Computed values

According to DFT (PBEsol), the (101) surface of PtPd2Al (space group I4/mcm) (8.9 Å film) has a D(E) averaged from about 0.2 eV below to about 0.2 eV above EF of 0.657 states/eV per atom.
At the rev-vdW-DF2 level, Si2S3 (space group R-3) shows an E_form of -0.34 eV per atom.
According to rVV10, a two-dimensional crystal of MoTaS3Se (space group Pmc2_1) (2 layers) has a D(E) averaged from about 0.2 eV below to about 0.2 eV above EF of 0.473 states/eV per atom.
According to DFT (PBEsol), Mg substituting for Cu in FrCu3S2 (space group P-3m1) (1 in 18) (remark: doubtful: the moment doesn't fit the electron count, so bands are partly filled on this k-mesh) has a net magnetic moment of the simulation cell (spin only) of 0.778 μ_B and a largest atomic spin magnetic moment of 0.049 μ_B.
According to DFT (PBEsol), Zn2Ni6C (space group P4/mmm) has a volume of 10.5 A^3/atom.
At the DFT (r2SCAN) level, NiPd5 (space group C2/m) shows a D(E) averaged from about 0.4 eV below to about 0.4 eV above EF of 1.084 states/eV per atom, a spin polarisation of the electronic states near the Fermi level of -40.95 %, a polycrystalline shear modulus in the Voigt-Reuss-Hill approximation of 61.09 GPa, a Hill-averaged Young's modulus of 164.7 GPa, a largest atomic spin magnetic moment of 1.253 μ_B and a Poisson's ratio (Voigt–Reuss–Hill average) of 0.348.
At the DFT (PBEsol) level, PbTa8 (space group I4/mmm) shows a D(E) averaged from about 0.4 eV below to about 0.4 eV above EF of 0.946 states/eV per atom.
At the DFT (LDA) level, the (110) surface of Ir8BaP4 (space group I4/m) (14.6 Å film) (remark: doubtful: it includes the strain energy of another functional's geometry) shows a surface formation energy of 2.51 J m-2.
According to r2SCAN+D3(BJ)-ATM, ReMo3WS10 (space group Cm) has an E_form of -0.92 eV per atom.
According to DFT (PBEsol), TaRuCoGa (space group F-43m) has a unit cell dimension a of 6.025 angstrom.
At the hybrid DFT (HSE06) level, P-site Pb (Pb_P) in Au2BaP4 (space group Fddd) (1 in 16) (remark: doubtful: it includes the strain energy of another functional's geometry) shows a substitution energy of 1.57 eV.
At the DFT (r2SCAN) level, a neutral missing Al atom (v_Al) (7-fold site) in Al7Zn2Sr3 (space group C2/m) (36-atom cell, from the pure elements) shows a formation energy of 1.31 eV.
According to DFT (PBEsol), AgMg2F5 (space group Cmcm) has a volume of 12.5 A^3/atom.
At the PET-OMAD-S (machine-learned potential) level, La2AgIn3 (space group P3m1) (remark: without LO-TO splitting) shows an ω_max(Γ) of 153 cm-1.
At the hybrid DFT (HSE06) level, Cu2MgSiSSe3 (space group Cm) shows a calculated Eg^dir of 2.249 eV.
According to r2SCAN+rVV10, the (010) surface of CdCu2GeS3Se (space group Cm) (7.8 Å film) has an ionization energy of 5.78 eV.
At the DFT (PBEsol) level, Te-site Se (Se_Te) in Ca3NTe (space group R-3m) (1 in 7) shows a D(E) averaged from about 0.4 eV below to about 0.4 eV above EF of 0.418 states/eV per atom.
At the SevenNet-0+D3(BJ) (machine-learned potential) level, NbTaSbO7F (space group Amm2) shows an E_form of -2.36 eV per atom.
At the hybrid DFT (HSE06) level, a neutral native Al interstitial (Al_i) in Al8PAs5Sb2 (space group Pm) (48-atom cell, from the pure elements) (remark: doubtful: it includes the strain energy of another functional's geometry) shows a formation energy of 3.31 eV.
According to DFT (PBEsol), a neutral missing Li atom (v_Li) in LiCrP2O7 (lithium chromium diphosphate) (space group P2_1) (44-atom cell, from the pure elements) has a formation energy of 3.70 eV.
At the hybrid DFT (HSE06) level, a thin film exposing the (100) face of GaZn2AgS4 (about 11 Å thick ({110} on the underlying tetragonal axes), with O for the outermost S) shows an ionization energy of 7.32 eV.
According to DFT (PBEsol), In-site Fe (Fe_In) in delafossite copper indium oxide (1 in 7) has a net magnetic moment of the simulation cell (spin only) of 5 μ_B and a largest atomic spin magnetic moment of 3.932 μ_B.
According to DFT (PBEsol), Si-site Ga (Ga_Si) (site 1 of 3) in Pt3FeY2Si4 (space group C222) (1 in 12) (remark: doubtful: the average over energy may be far from the value at the Fermi level itself, and can even change the other way) has a D(E) averaged from about 0.4 eV below to about 0.4 eV above EF of 0.451 states/eV per atom.
According to DFT (PBEsol), DyRuAsO (space group P4/nmm) has a D(E) averaged from about 0.2 eV below to about 0.2 eV above EF of 2.036 states/eV per atom, a spin polarisation of the electronic states near the Fermi level of -87.58 % and a largest atomic spin magnetic moment of 4.737 μ_B. In the lab, DyRuAsO (Pmmn) shows an ordered moment of 7.6 μB (for Dy, give or take 0.1, at 1.5 K, by neutron diffraction, on a polycrystal).